DFT results

Compound & Space group & Case & lab value & Method & Remark & Valence band maximum below the vacuum level [eV] \\
\hline
yttrium oxide Y$_2$O$_3$ & Pbcn, No. 60 & (010)-oriented surface, 5.8 Å thick layer & - & rSCAN & - & 5.7 \\
MgTiN2 & Pnma & (001) surface, 10.7 Å film & - & PBE & - & 4.1 \\
w-BN & P6$_3$mc, No. 186 & (11$\bar{2}$0)-oriented surface, 12.8 Å thick layer & - & RPBE & - & 6.7 \\
c-BP & - & (110)-oriented surface, 6.4 Å thick layer & - & PBE & - & 5.8 \\
ordered Hf$_{0.5}$Ti$_{0.5}$O$_2$ & P2$_1$/m, No. 11 & (010)-oriented surface, 5.5 Å thick layer & - & PBE & - & 7.3 \\
ordered Al$_{0.5}$Ga$_{0.5}$Te$_{0.5}$Se$_{0.25}$S$_{0.25}$ & - & two-dimensional crystal & - & PBE & doubtful & 5.7 \\
ordered In$_{0.25}$Ga$_{0.75}$As$_{0.25}$P$_{0.25}$Sb$_{0.5}$ & Cm, No. 8 & (010)-oriented surface, 4.2 Å thick layer & - & LDA & - & 5.1 \\
sodium bismuth telluride NaBiTe$_2$ & R$\bar{3}$m, No. 166 & (11$\bar{2}$0)-oriented surface, 6.8 Å thick layer & - & AM05 & - & 4.4 \\
rutile TiO$_2$ & P4$_2$/mnm, No. 136 & (001)-oriented surface, 5.8 Å thick layer & ionisation energy = 7.57 eV (single crystal, (001) face, UPS work function plus XPS valence-band edge) & HSE06 & - & 7.8 \\
alpha-quartz SiO$_2$ & P3$_2$21, No. 154 & (0001)-oriented surface, 9.1 Å thick layer & SiO2 (amorphous): ionisation energy = 9.4 eV & PBEsol+D3 & - & 8.4 \\
Ga$_2$Ge$_2$O$_7$ & C2/c, No. 15 & (001)-oriented surface, 9.3 Å thick layer & - & HSE06@PBE & - & 8.7 \\
γ-CuBr & - & (110)-oriented surface, 3.9 Å thick layer & - & PBEsol & - & 4.7 \\
Ag$_2$ZnSiSe$_4$ & I$\bar{4}$, No. 82 & (100)-oriented surface, 15.0 Å thick layer & - & PBE & - & 5.7 \\
Lu2S3 & R-3c & (0001) surface, 12.0 Å film & - & AM05 & - & 6.9 \\
Mg2Si & Fm-3m & (111) surface, 18.3 Å film & - & PBE & - & 3.2 \\
alpha-SnO & P4/nmm & sheet, 3 layers & SnO (P4/nmm): ionisation energy = 4.65 eV (film, p-type, measured in air, photoelectron spectroscopy in air) & PBE+D3(BJ) & - & 4.3 \\